Calculated properties

Compound & Space group & Case & measured & Method & Remark & Result \\
\hline
1T-HfSe2 & P-3m1 & +0.8% biaxial strain in the (0001) plane & unstrained HfSe2 (CdI2 type, P-3m1): a = 3.748 Å; unstrained HfSe2 (P-3m1): density = 7.46 g/cm³ & PBE+D3(BJ) & - & lattice constant a 3.745 Å; lattice constant c 6.059 Å; density 7.591 g/cm³; mean distance to the nearest neighbour 2.673 Å; shortest distance from Hf to its first shell of neighbours 2.673 Å; longest distance from Hf to its first shell of neighbours 2.673 Å \\
Hf$_{2}$Ta$_{3}$C$_{5}$ & #166 & (0001) biaxial strain, ε = +1% & - & PBEsol & - & density of states within about 0.2 eV of the Fermi level 0.278 states/eV per atom; energy relative to the unstrained cell 4.334 meV/atom; mean in-plane stress, positive in tension 6.026 GPa \\
double hexagonal close-packed iron & - & - & Fe (Im-3m): volume = 11.64 Å³/atom (10 K, diffraction) & LDA & doubtful & volume 9.6 Å³ per atom \\
Hf$_{2}$W$_{3}$N$_{5}$ & #166 & lattice parameters set to Hf$_{2}$Nb$_{3}$N$_{5}$ values & - & PBE & - & calculated band gap 0.00 eV \\
rutile SnO2 & P42/mnm & +2.4% biaxial strain in the (110) plane & - & PBE & - & strain normal to the (110) plane -0.820 % \\
FeCo$_{2}$NiB$_{4}$ & #6 & +2% axial strain in the [010] direction & - & PBEsol & - & lattice constant a 3.884 Å; lattice constant b 3.109 Å; lattice constant c 5.060 Å; density 7.494 g/cm³; mean distance to the nearest neighbour 1.954 Å; shortest distance from Co to its first shell of neighbours 2.022 Å \\
rock-salt YN & Fm-3m & - & - & LDA & - & longitudinal speed of sound in a polycrystal 7.678 km/s; transverse speed of sound in a polycrystal 4.708 km/s; elastic Debye temperature 642.5 K \\
corundum (aluminium oxide) & - & - & electronic permittivity = 3.1 (single crystal, 300 K), refractive index = 1.76 (sapphire, birefringent), size of the birefringence = 0.008 (corundum, single crystal, visible) & PBE & - & lowest optical phonon at the zone centre (negative if imaginary) 286.7 cm⁻¹; mean electronic relative permittivity 3.261; long-wavelength refractive index (mean over directions) 1.806; birefringence (extraordinary less ordinary index) -0.009 \\
ordered W$_{0.5}$Mo$_{0.5}$S$_{2}$ & #31 & - & - & PET-OMat-S (machine-learned potential) & doubtful: it includes the strain energy of another functional's geometry & energy of formation -0.64 eV per atom \\
PbSnI6 & - & sheet & - & PBEsol & - & electron affinity 5.28 eV \\
In$_{2}$O$_{3}$ (indium sesquioxide) & #152 & - & In2O3 (R-3c): volume = 12.61 Å³/atom (diffraction) & MACE-MPA-0 (machine-learned potential) & - & volume 12.7 Å³ per atom \\
alpha-quartz germanium oxide & #154 & - & density = 4.228 g/cm³ (hexagonal, α-quartz type), a = 4.97, c = 5.65 Å (low-quartz structure, hexagonal) & PBEsol & - & density 4.252 g/cm³; mean distance to the nearest neighbour 1.752 Å; lattice constant a 4.987 Å; lattice constant c 5.691 Å; mean distance from the Ge site to its 4 nearest neighbours 1.755 Å \\